DFT (r2SCAN) predicts that tetragonal Mg3ZrCu2Hg2 (P4mm) has a D_calc of 7.92 g cm⁻³, a cohesive energy of 2.60 eV per atom and a N(EF) of 0.45 per eV per atom.
DFT (r2SCAN) gives rhombohedral Ba3Cr2S6 (R-3m) a cell volume per atom of 25.6 Å³ per atom.
DD-r2SCANH with spin-orbit coupling gives tetragonal Sr2IrH5 (P4/nmm) a computed bandgap of 1.65 eV.
DFT (PBE) predicts that monoclinic GaAl3O6 (Pc) has a computed bandgap of 4.54 eV. In experiments on GaAl3O6 (alloy, R-3c), the band gap is 7.88 eV (film, XPS energy-loss onset).
r2SCAN+rVV10 gives tetragonal PtThF6 (I41/a) a net magnetization of 0.00 μ_B/atom.
r2SCAN+rVV10 predicts that tetragonal LaMnSb2 (P4/nmm) has a net magnetization of 0.00 μ_B/atom.
DFT (r2SCAN) predicts that orthorhombic UPtGe (Imm2) has a net magnetization of 0.00 μ_B/atom.
DFT (PBE) predicts that orthorhombic TiB4 (Cmcm) has a cell volume per atom of 7.9 Å³ per atom.
DFT (r2SCAN) predicts that clinopyroxene CaMgGe2O6 has a cell volume per atom of 11.9 Å³ per atom.
DFT (r2SCAN) predicts that SrTm4C2O3 (R-3m) has a heat of formation of -2.24 eV per atom.
DFT (PBE) predicts that Cs2Cr7As6 (C2/m) has a heat of formation of -0.22 eV per atom.
DFT (r2SCAN) predicts that rhombohedral Ba2ZrGeO6 (R-3m) has a cell volume per atom of 14.0 Å³ per atom.
DFT (r2SCAN) gives LaMoZn12 (Fm-3c) a cell volume per atom of 16.4 Å³ per atom.
hybrid DFT (HSE06) predicts that monoclinic Tl3BiI6 (C2/m) has a computed smallest direct gap of 1.02 eV.
DFT (PBE) predicts that La2Au2InBi (I-42d) has a heat of formation of -0.83 eV per atom.
DFT (r2SCAN) predicts that cubic Ti3Zn (Pm-3m) has a modulus of rigidity (G) of 54 GPa and an elastic modulus (E) of 141 GPa.
DFT (PBE) gives tetragonal Sc2OsB2 (P4/mbm) a heat of formation of -0.56 eV per atom.
r2SCANh predicts that chalcopyrite-type BeSiP2 has a computed smallest direct gap of 1.93 eV, a D_calc of 2.47 g cm⁻³ and an energy relative to competing phases of -156 meV atom⁻¹.
DFT (r2SCAN) gives the (0001) surface of W2Os3Pd3 (P-6m2) a γ_surf of 1.42 J m⁻².
DFT (r2SCAN) gives D019 Fe3Sn (P63/mmc) a D_calc of 8.38 g cm⁻³, an energy relative to competing phases of 64 meV atom⁻¹, a cohesive energy of 4.25 eV per atom and a N(EF) of 0.56 per eV per atom.
r2SCAN+rVV10 gives CuZrTe2Cl6 (P-1) a D_calc of 3.57 g cm⁻³, an energy relative to competing phases of 38 meV atom⁻¹ and a cohesive energy of 3.59 eV per atom.
an optimally tuned hybrid (PBE-based, with a spin-orbit correction) predicts that rock-salt CsH has an offset of the lowest direct gap above the band gap, calculated with the optimally tuned hybrid of 0.00 eV.
DFT (r2SCAN) predicts that trigonal CsAl(SO4)2 (P-3m1) has a heat of formation of -2.03 eV per atom.
r2SCAN+D4 gives monoclinic SiH2Se (Cm) a D_calc of 2.38 g cm⁻³ and an energy relative to competing phases of 17 meV atom⁻¹.